First-principles data

a learned potential, quasi-harmonic to first order, on a structure that the potential relaxed and DFT didn't gives Ca4Pt7Ge6 (Im-3m) a MLIP-predicted c-axis CTE at room temperature of 12.1 ppm/°C.
r²SCAN+rVV10 gives LuCI (C2/m, no. 12) a volume of 23.0 Å3/atom.
GGA-PBEsol gives SnPbK₂O₃ (P2₁, no. 4) a net spin moment of 0.00 μ_B/atom.
r²SCAN gives Tc₂MoSi (Fm-3m, no. 225) a r2SCAN electron-phonon resistivity at room temperature in the lowest-resistivity direction of 28.23 micro-ohm cm, a resistivity anisotropy ρ_max/ρ_min (r2SCAN) of 1, an electrical resistivity due to phonon scattering at 77 K, calculated with Ziman's formula and the r2SCAN functional of 3.86 micro-ohm cm, a r2SCAN phonon-limited TCR at room temperature of 0.37 % per K, a r2SCAN Drude scattering time τ at room temperature of 8.9 fs and a plasma energy ħω_p (r2SCAN) of 4.41 eV.
GGA-PBE predicts that Ni₃LiH₄ (Pm-3m, no. 221) has a density ρ of 6.09 g cm⁻³, an energy above the convex hull of competing phases of -19 meV/atom, an energy of cohesion of 3.27 eV atom⁻¹ and a density of states at the Fermi level of 0.41 per eV per atom.
optB86b-vdW predicts that Zr₂HfB₄Cl₂ (P-3m1, no. 164) has a net spin moment of 0.00 μ_B/atom.
r²SCAN gives BiAgCa (P-62m, no. 189) a ΔE_f of -0.65 eV atom⁻¹.
r²SCAN+rVV10 predicts that La₂H₅ (I4₁/amd, no. 141) has a density ρ of 5.36 g cm⁻³, an energy above the convex hull of competing phases of -3 meV/atom, an energy of cohesion of 3.61 eV atom⁻¹ and a density of states at the Fermi level of 0.17 per eV per atom.
r²SCAN+D4 predicts that CdSb2S3I2 (C2/m) has a smallest energy separation to the next band among states near the valence band maximum of 0.05 eV, a m_h* along the lightest direction of 0.30 mₑ, an energy separation between the highest and second-highest valence bands at the VBM k-point of 0.25 eV, an intralayer anisotropy factor of m_e* (largest/smallest) of 13.5 and a conduction-band effective mass in the lightest intralayer direction of 0.17 mₑ.
phonons alone in PBEsol, with the spins held in order, at 300 K gives Mn₃LuB₂ (P6/mmm, no. 191) a phonon-limited electron mean free path at room temperature of 5.7 nm and an electron-phonon resistivity ρ_e-ph at room temperature of 31.03 micro-ohm cm.
r²SCAN gives BAsO3 (P213) an optical permittivity ε_opt of 2.11, a min. optical phonon freq. (Γ point) of 45 cm^-1 and a highest Γ-point phonon frequency including LO–TO splitting of 1396 cm^-1.
r²SCAN predicts that β-zirconium (Im-3m, no. 229) has a volume of 22.9 Å3/atom. As measured, it has a volume of 23.72 Å³/atom (diffraction).